Calculated properties

Task: estimate the PBEsol result for a (111)-oriented Zr2N surface (space group P42/mnm).
Answer: work function 3.9 eV

Q: What does r2SCAN give for the (201) surface of LiMgGa (space group Pnma)?
A: The work function is 3.0 eV.

Task: estimate the r2SCAN result for a (213)-oriented alpha-Pt2Si surface.
Answer: work function 5.2 eV
In experiments on Pt2Si (I4/mmm), the work function is 5.17 eV (photoemission in ultrahigh vacuum).

Q: What does r2SCAN give for a (10-4)-oriented Mn2FeC surface (space group P21/c)?
A: The work function is 4.7 eV.

Q: What does r2SCAN give for a (20-21)-oriented hexagonal Ta2N surface (space group P-31m)?
A: The work function is 3.6 eV.

Q: What does r2SCAN give for a (101)-oriented FeNiB2 surface (space group P21/m)?
A: The work function is 4.7 eV.

Task: estimate the r2SCAN+rVV10 result for the (001) surface of HfNb3S8 (space group P2/m).
Answer: work function 5.7 eV

Task: estimate the PBEsol result for a (010)-oriented NbRuB2 surface (space group Pmc21).
Answer: work function 4.9 eV

Task: estimate the r2SCAN result for a (11-20)-oriented Ta5N6 surface (space group P63/mcm).
Answer: work function 3.8 eV

Q: What does r2SCAN give for a (013)-oriented TiNiP surface (space group Pnma) (nonmagnetic calculation)?
A: The work function is 4.0 eV.

Q: What does r2SCAN give for a (110)-oriented Ir2Si surface (space group Fm-3m)?
A: The work function is 5.1 eV.

Task: estimate the r2SCAN result for a (103)-oriented TaW surface (space group P4/nmm).
Answer: work function 4.4 eV

Q: What does r2SCAN give for the (110) surface of FeZn7 (space group Fm-3m)?
A: The work function is 4.3 eV.

Q: What does r2SCAN give for a (101)-oriented LiMg4InSi surface (space group P4/mmm)?
A: The work function is 2.8 eV.

Q: What does r2SCAN+rVV10 give for a (01-11)-oriented RePt2 surface (space group P-3m1)?
A: The work function is 5.5 eV.

Task: estimate the r2SCAN result for a (411)-oriented Nb4WSi3 surface (space group I4/mcm).
Answer: work function 4.2 eV

Task: estimate the r2SCAN result for a (100)-oriented Cr2AlGe3 surface (space group C2).
Answer: work function 4.4 eV

Q: What does r2SCAN+rVV10 give for a (110)-oriented cubic antiperovskite Ca3GeO surface (space group Pm-3m)?
A: The work function is 1.9 eV.

Task: estimate the r2SCAN result for a (102)-oriented Pt5SiSb surface (space group P4/mmm).
Answer: work function 5.0 eV

Q: What does r2SCAN give for a (103)-oriented PtAu4 surface (space group I4/mmm)?
A: The work function is 5.2 eV.

Q: What does r2SCAN give for a (20-1)-oriented Ca5Sm2Rh surface (space group C2/m)?
A: The work function is 2.9 eV.

Task: estimate the PBEsol result for a (110)-oriented VTc2Si surface (space group P4/mmm).
Answer: work function 4.8 eV

Task: estimate the r2SCAN result for a (001)-oriented Sc2SbO2 surface (space group I4/mmm).
Answer: work function 5.7 eV

Q: What does PBEsol give for a (101)-oriented MgHg2 surface (space group I4/mmm)?
A: The work function is 4.3 eV.

Task: estimate the r2SCAN result for a (101)-oriented PtCu4 surface (space group I4/m).
Answer: work function 4.5 eV

Task: estimate the r2SCAN result for a (112)-oriented LuHfAu4 surface (space group P4/mmm).
Answer: work function 3.7 eV

Task: estimate the r2SCAN result for a (21-30)-oriented ZrNb3O6 surface (space group P6322).
Answer: work function 3.5 eV

Task: estimate the r2SCAN+rVV10 result for a (103)-oriented SrCu2Ge2 surface (space group I4/mmm).
Answer: work function 3.7 eV

Q: What does r2SCAN give for a (210)-oriented LiLaMg2 surface (space group Fm-3m)?
A: The work function is 2.9 eV.

Q: What does r2SCAN give for the (01-12) surface of Y3NiRh2 (space group P-3m1) (no spin)?
A: The work function is 3.5 eV.

Q: What does r2SCAN give for a (0001)-oriented NaC6 surface (space group R-3m)?
A: The work function is 2.9 eV.

Q: What does r2SCAN give for a (11-20)-oriented CuZnS2 surface (space group P3m1)?
A: The work function is 6.0 eV.